{"formula": "HgIn₁₆Ge₇S₃₂", "sg": "C2/m", "xc": "r2SCANh", "atomic volume [A^3/atom]": 23}
{"formula": "sodium yttrium orthosilicate", "sg": "Pnma", "xc": "r²SCAN", "atomic volume [A^3/atom]": 13, "experiment": "NaYSiO4 (Pna21): volume 13.04 Å³/atom (diffraction)"}
{"formula": "CrB-type calcium monosilicide", "xc": "r²SCAN", "atomic volume [A^3/atom]": 24, "experiment": "volume 24.22 Å³/atom (diffraction)"}
{"formula": "CsTa6C3Se6", "sg": "P-31m", "xc": "r²SCAN", "atomic volume [A^3/atom]": 22}
{"formula": "Cu6SbAsS8", "sg": "P-42m", "xc": "r²SCAN", "atomic volume [A^3/atom]": 19}
{"formula": "AcSc₁₅Te₁₆", "sg": "P-3m1", "xc": "r2SCAN+rVV10", "atomic volume [A^3/atom]": 26}
{"formula": "Cu2HgSiTe3S", "sg": "Cm", "xc": "r2SCAN+rVV10", "atomic volume [A^3/atom]": 25}
{"formula": "Ba₃Ir₂O₉", "sg": "R-3c", "xc": "r²SCAN", "atomic volume [A^3/atom]": 15}
{"formula": "Al₄Si₃O₁₂", "sg": "Cmcm", "xc": "r2SCANh", "atomic volume [A^3/atom]": 9}
{"formula": "Ti₄Ta₂O₁₃", "sg": "P2/m", "xc": "r²SCAN", "atomic volume [A^3/atom]": 13}
{"formula": "GaGe₂P", "sg": "R3m", "xc": "HSE", "atomic volume [A^3/atom]": 22}
{"formula": "Sc₂₇GeN₂₅", "sg": "P4mm", "xc": "r²SCAN", "atomic volume [A^3/atom]": 12}
{"formula": "Sr4YBi2AlO12", "sg": "R-3", "xc": "r2SCAN+rVV10", "atomic volume [A^3/atom]": 14}
{"formula": "La₆Co₁₁Ga₃", "sg": "I-42m", "xc": "r2SCAN+rVV10", "atomic volume [A^3/atom]": 19}
{"formula": "Bi₂HgO₄", "sg": "P2₁/c", "xc": "r2SCAN+D4", "atomic volume [A^3/atom]": 18}
{"formula": "PbLa₃Sb₄S₁₂", "sg": "P1", "xc": "r2SCAN+rVV10", "atomic volume [A^3/atom]": 25}